Computed values

orthorhombic ordered Sn0.75Si0.25O2 (Cmmm, No. 65), pressurized to 10 GPa by SevenNet-l3i5 (machine-learned potential) -> volume 10.8 Å³/atom
tetragonal Pb2AlTaO6 (P4/mmm, No. 123) by PBEsol -> volume 12.2 Å³/atom
BaSnTi2O6 (P4/mmm) by PBEsol -> volume 12.2 Å³/atom
tetragonal Ruddlesden-Popper Sr3Hf2O7 (I4/mmm, No. 139), +1.2% [110] uniaxial strain by CHGNet 0.3.0 (machine-learned potential) -> volume 15.0 Å³/atom
Pb2ZnO3 (C2/m) by PBEsol -> volume 18.9 Å³/atom
B2 ScAg (Pm-3m) by PBEsol+U -> volume 19.4 Å³/atom; vs measured: volume 19.86 Å³/atom (diffraction)
rhombohedral ordered In0.2Ga0.8Sb (R3m, No. 160), biaxially strained by -2% in the (0001) plane by PBEsol -> volume 28.9 Å³/atom
tetragonal Au2In5 (I4/mmm, No. 139), pressurized to 8 GPa by PBE -> volume 21.2 Å³/atom